Se6Br2 (C2); r2SCAN+rVV10; ΔE$_f$: -0.01 eV/atom
Mg6Pd (I4/mmm); DFT (PBE); ΔE$_f$: -0.21 eV/atom [experiment: Mg6Pd (Mg6Pd intermetallic, F-43m): formation enthalpy = -189 kJ/mol (solution calorimetry in liquid Sn)]
ThNi5 (P6/mmm); r2SCAN meta-GGA; ΔE$_f$: -0.36 eV/atom [experiment: formation enthalpy = -209 kJ/mol (give or take 0.02, by direct synthesis calorimetry)]
La$_3$Bi (Pm$\bar{3}$m); r2SCAN meta-GGA; ΔE$_f$: -0.61 eV/atom
beta-copper thiocyanate (P6$_3$mc); r2SCAN+rVV10; ΔE$_f$: 0.14 eV/atom
sodalite-type Li$_4$Ga$_3$Si$_3$O$_{12}$Cl; r2SCAN+rVV10; ΔE$_f$: -2.57 eV/atom
CaSiH (Cmcm); r2SCAN+rVV10; ΔE$_f$: -0.50 eV/atom
Pb3V2O8 (C2/c); r2SCAN+rVV10; ΔE$_f$: -2.10 eV/atom [experiment: Pb3V2O8 (P21/c): formation enthalpy = -2374 kJ/mol (298 K)]
KNa2VO4 (P21/m); r2SCAN meta-GGA; ΔE$_f$: -2.34 eV/atom
Pd4ZnAl3 (R3); r2SCAN meta-GGA; ΔE$_f$: -0.81 eV/atom
Nb2CAs MAX phase (P63/mmc); r2SCAN meta-GGA; ΔE$_f$: -0.75 eV/atom
K$_2$AcNb$_3$O$_9$ (P4/mmm); r2SCAN meta-GGA; ΔE$_f$: -2.95 eV/atom